Simulation summary

## MnFePtNi in Pmm2
RPBE results
remark: doubtful
total magnetic moment per atom: 0.0 μB/atom

## As₂Cl₂Li₂NbTa in P6̄m2
PET-MAD-S 1.6 (machine-learned potential) results
remark: doubtful: it includes the strain energy of another functional's geometry
formation energy per atom: -0.7 eV atom⁻¹

## cubic AgCl₆Cs₂Sb, +1.8% shear strain between [110] and [001]
BLYP results
remark: doubtful
mh* (harmonic average over directions): 0.492 m0

## MoW₃ in R3̄m, +3.6% biaxial strain in the (11-20) plane
DFT (r2SCAN) results
volume: 17 Å^3/atom

## C15 TaV₂, on the lattice of HfV2
DFT (PBEsol) results
calculated electronic band gap: 0.0 eV
expt.: unstrained TaV2 (C-15, Fd-3m): band gap 0 eV (a metal, no gap)

## tetragonal FOY
DFT (r2SCAN) results
volume: 13 Å^3/atom
expt.: FOY (R-3m): volume 13.10 Å³/atom (diffraction)

## SrAg4Bi2 in R-3m
revPBE results
volume: 26 Å^3/atom

## AsClLaRb in R3m, on the lattice of CsLaAsCl
DFT (PBE) results
calculated Eg (direct): 1.820 eV

## hcp Ag in P6₃/mmc, +3% biaxial strain in the (0001) plane, other dimensions held
GFN1-xTB (tight binding) results
lowest optical phonon frequency at Γ (imaginary shown as negative): 63.27 cm^-1

## GeN₂Zn in R3m
DFT (PBEsol) results
remark: without LO-TO splitting
ω_max(Γ): 767 cm^-1
expt.: GeN2Zn (Pna21): highest zone-centre phonon 785.9 cm⁻¹ (single crystal, polarized micro-Raman)

## tetragonal AgGaS₂, at 4 GPa
DFT (PBEsol) results
lattice parameter a: 5.577 Å
c: 10.26 Å
D_calc: 5.030 g/cm^3
mean nearest-neighbor separation: 2.307 Å
minimum first-shell distance around Ag: 2.456 Å
maximum first-shell Ag–neighbour separation r_max: 2.456 Å
expt.: AgGaS2 (I-42d) at ambient pressure: density 4.58 g/cm³; AgGaS2 (chalcopyrite, I-42d) at ambient pressure: a = 5.755, c = 10.28 Å (298 K)

## InGa2Al3N6 in P3m1, +1.12% shear strain between [1-100] and [0001]
MACE-MPA-0 (machine-learned potential) results
strain energy per atom: 0.335 meV/atom
shearing stress (τ): 0.811 GPa

## cubic CsCdCl3 in Pm-3m, +3% biaxial strain in the (001) plane
PBE0@PBE results
calculated Eg (direct): 4.316 eV
expt.: unstrained CsCdCl3 (P63/mmc): optical gap 4.75 eV (optical absorption)

## Ga₄SSe₃ in P3m1, -1.5% biaxial strain in the (0001) plane
rev-vdW-DF2 results
me*: 0.17 m0

## ZnSiN2 in R3m, +2.4% biaxial strain in the (0001) plane, other dimensions held
DFT (LDA) results
strain energy per atom: 17.08 meV/atom
average in-plane stress (tensile positive): 10.57 GPa

## AlAs₃GaIn in P3m1
DFT (r2SCAN) results
Hill shear modulus: 38.52 GPa
isotropic Young's modulus in the Voigt–Reuss–Hill (VRH) scheme: 97.31 GPa
C11: 126.3 GPa
C12: 42.34 GPa
C13: 35.36 GPa